Ru5Rh3 [Im-3m], on the lattice of Ru5Co3 | AM05 | density of states within about 0.2 eV of the Fermi energy 1.779 states/eV per atom | highest spin moment of any atom 0.000 μB
HfNbGaC [Pm] | PET-MAD-S 1.6 (machine-learned potential) | ΔHf -0.75 eV atom⁻¹
MgCu2O3 [Cmmm] | MACE-MPA-0 (machine-learned potential) | volume 10.5 Å³/atom; vs measured: MgCu2O3 (Pmmn): volume 9.94 Å³/atom (diffraction)
Co3AlCu3 [Imm2] | PET-OMat-S (machine-learned potential) | volume 11.7 Å³/atom
RbZnBi [P4/nmm] | r²SCAN | mass density 6.008 g/cc | mean nearest-neighbour (NN) spacing 3.138 Å | lattice parameter a 4.838 Å | c-axis lattice parameter 8.497 Å | mean bond length between the Rb site and its 9 nearest neighbours 3.732 Å
Mn16SnGe [C2/m], +1.2% uniaxial strain along [010] | HSE06 (remark: doubtful: the average over energy may be far from the value at the Fermi level itself, and can even change the other way) | density of states within about 0.4 eV of the Fermi energy 0.516 states/eV per atom
La2YIn3S6 [C2/m], +2.25% biaxial strain in the (010) plane, other dimensions held | WC | theoretical E_gap 1.47 eV
PbReF6 [R-3] | HLE17 | highest spin moment of any atom 2.488 μB
CaSn2Bi2 [R-3m], -3% biaxial strain in the (10-10) plane | r²SCAN | lattice parameter a 4.580 Å | c-axis lattice parameter 26.59 Å | mass density 7.371 g/cc | mean nearest-neighbour (NN) spacing 3.052 Å | shortest Bi–neighbor distance in the first coordination shell 3.009 Å | longest Bi bond length in the first coordination shell 3.256 Å
Cs2InH5 [P4/mmm] | PBEsol | volume 20.9 Å³/atom
PbTiAs2O8 [P-3] | r²SCAN (remark: doubtful) | CBM effective mass 2.67 m_0
TiTaRe4 [F-43m] | RPA@r2SCAN | ΔHf -0.10 eV atom⁻¹
In2Ga3Al2N7 [R3m] | r²SCAN | CBM effective mass 0.17 m_0
InBiSb2S3Te3 [Pm] | r²SCAN | theoretical E_gap 0.38 eV
Nb8Re [I4/mmm] | SCAN+rVV10 | volume 17.3 Å³/atom
HfPt7 [I4/mmm] | PBEsol | ΔHf -0.57 eV atom⁻¹